Computed values

At the DFT-PBEsol level, Ba2VNbO6 [P4/mmm] shows a volume of 13.0 Å³/atom.
According to DFT-PBEsol, Mg2Cd4S3Se3 [P3m1] (P = 6 GPa) has a volume of 23.5 Å³/atom.
Experimentally, Cu2ZnSnSe4 (I-42m) has a volume of 22.93 Å³/atom (diffraction). According to DFT-PBEsol, kesterite CZTSe [I-4] has a volume of 22.7 Å³/atom.
According to DFT (LDA), SnHg4SeTe4 [R3m] has a volume of 26.4 Å³/atom.